Computed values

Within PBE+D3(BJ), a 2D slab of CoSO (P3m1) (number of layers: 1) is found to have a total magnetic moment per atom of 0.33 μ_B/atom.

the NiAs-type ferrous telluride (11-20) surface (4.0 Å thick film) was studied in DFT-LDA, where its total magnetic moment per atom equals 0.62 μ_B/atom.

Within DFT-LDA, the (100) surface of Cu2Sb-type MnAlGe (P4/nmm) (3.8 Å film) is found to have a total magnetic moment per atom of 1.06 μ_B/atom.

CrBr3 (R-3) was studied in vdW-DF2, where its total magnetic moment per atom equals 0.75 μ_B/atom. As measured, CrBr3 (R-3) has a saturation moment per atom of 0.7125 μB (single crystal, 2 K, magnetometry).

the CoCu (001) surface (P2/m) (6.1 Å thick film) was studied in r²SCAN, where its total magnetic moment per atom equals 0.89 μ_B/atom.

Within GGA-PBEsol, a thin (11-20)-oriented layer of MnSb (manganese monoantimonide) (thickness of about 8 Å, with substitution of the outermost Mn by Ti) is found to have a total magnetic moment per atom of 0.92 μ_B/atom.

Within optB86b-vdW, a 2D slab of NaTiWO4 (P3m1) (2L) is found to have a total magnetic moment per atom of 0.09 μ_B/atom.

The (010) surface of VO2 (Pnma) (3.9 Å film) was studied in GGA-PBE, where its total magnetic moment per atom equals 0.33 μ_B/atom.

Within BLYP, the FePtNi2 (110) surface (Imma) (8.5 Å thick film) is found to have a total magnetic moment per atom of 1.17 μ_B/atom.

the CoAgAl2 (110) surface (P4/mmm) (8.1 Å thick film) was studied in vdW-DF-C09, where its total magnetic moment per atom equals 0.00 μ_B/atom.

the MgFeF4 (100) surface (Cmmm) (10.0 Å thick film) was studied in WC, where its total magnetic moment per atom equals 0.67 μ_B/atom.

Within GGA-PBE, K2ReI6 (dipotassium hexaiodorhenate) (Fm-3m) is found to have a total magnetic moment per atom of 0.33 μ_B/atom.

Within DFT-LDA, a 2D slab of FeNiS2 is found to have a total magnetic moment per atom of 0.29 μ_B/atom.

HfVS4 (P2/m) was studied in PBE+D3(BJ), where its total magnetic moment per atom equals 0.17 μ_B/atom.

Within GGA-PBEsol, the Ti2CrN3 (010) surface (Immm) (4.2 Å thick film) is found to have a total magnetic moment per atom of 0.43 μ_B/atom.

the Mo4GaS8 (001) surface (F-43m) (4.8 Å thick film) was studied in DFT-LDA, where its total magnetic moment per atom equals 0.00 μ_B/atom.